Calculated properties

Compound  Symmetry  observed  Functional  Remark  Result
SrP₃  C2/m  -  r2SCAN+rVV10  -  net magnetic moment μ 0.00 μ_B/atom
La2CuAgI  P-6m2  -  r2SCAN+rVV10  -  formation enthalpy -0.63 eV/atom
Cu₂ZrSeI₄  I4  -  r2SCAN+rVV10  -  cell volume per atom 29.8 Å^3/atom
zirconium monohydride  P4/nmm  -  vdW-DF3-opt2  -  calculated VBM–CBM gap 0.00 eV
Rb2I6BrCl  P1  -  r2SCAN, of the electrons alone, at long wavelengths  -  birefringence 0.688; refraction index 2.038
TlZnMoO₄(OH)  P2₁/c  -  r2SCAN+rVV10  -  formation enthalpy -1.63 eV/atom
GaTeCl  Pnnm  -  r2SCAN+rVV10 with independent particles and HSE06's gap, where absorption reaches 1 per μm  by direct transitions alone, 0.15 eV above the indirect gap  threshold energy hν for an absorption coefficient of 1 per micron 3.18 eV
LiCa2OsH6  Fm-3m  -  r2SCAN meta-GGA  -  net magnetic moment μ 0.00 μ_B/atom
indium oxide iodide  Pmmn  -  DD-r2SCANH with spin-orbit coupling  -  calculated VBM–CBM gap 2.52 eV
YSb2Te  P4/nmm  -  r2SCAN+rVV10  -  formation enthalpy -0.83 eV/atom
Mo  P63/mmc  Mo (Im-3m): volume 15.58 Å³/atom (diffraction)  r2SCAN meta-GGA  -  cell volume per atom 16.0 Å^3/atom
IrCd₄  Im3̄m  -  linear response in PBEsol  -  λ_e-ph 0.52